Calculated properties

Compound & Space group & System & Functional & Remark & Result & experiment \\
\hline
tetragonal intermetallic SrMgPt2Al & I-4m2 & in the CaMgPt2Al lattice & DFT-r2SCAN & - & near-Fermi-level density of states (DOS, window half-width ≈ 0.2 eV) 0.369 states/eV per atom & - \\
monoclinic intermetallic Ta2CrMn2Fe & C2/m & - & vdW-DF-cx & doubtful: it includes the strain energy of another functional's geometry & formation energy from the elements -0.2 eV/atom & - \\
trigonal Li3LuAs2 (lithium lutetium arsenide) & P-3m1 & - & DFT-PBEsol & - & B_0 59 GPa & - \\
Bi3SbSeTe5 & Cm & - & SevenNet-0+D3(BJ) (machine-learned potential) & - & formation energy from the elements -0.3 eV/atom & - \\
ScInTe2 & C2/m & - & DFT-r2SCAN & - & V/N 31 A^3/atom & - \\
orthorhombic intermetallic Hf2Sn & Cmmm & - & optB88-vdW & - & near-Fermi-level density of states (DOS, window half-width ≈ 0.2 eV) 0.701 states/eV per atom & - \\
rock-salt CdS & Fm-3m & biaxial ε_∥ = +1%, (111) plane & DFT-PBEsol & - & V/N 20 A^3/atom & unstrained CdS (F-43m): volume = 24.81 Å³/atom (diffraction) \\
rhombohedral Cu5Ge (copper germanide) & R32 & - & SevenNet-0 (machine-learned potential) & - & softest optical mode frequency at q = 0 (negative if unstable) 78.45 1/cm & - \\
hexagonal HfV3B8 (hafnium vanadium boride) & P6/mmm & - & r²SCAN+D3(BJ) & - & formation energy from the elements -0.9 eV/atom & - \\
orthorhombic intermetallic IrNi5 & Cmmm & - & DFT-r2SCAN & - & magnetic moment per atom 0.8 μB per atom & - \\
gamma-SeO2 & Pmc2_1 & - & PET-MAD-S 1.6+D3(BJ) (machine-learned potential) & - & softest optical mode frequency at q = 0 (negative if unstable) 30.92 1/cm & - \\
tetragonal ordered Cs0.5Rb0.5MgSb & P4mm & - & PET-MAD-S 1.6 (machine-learned potential) & - & formation energy from the elements -0.7 eV/atom & - \\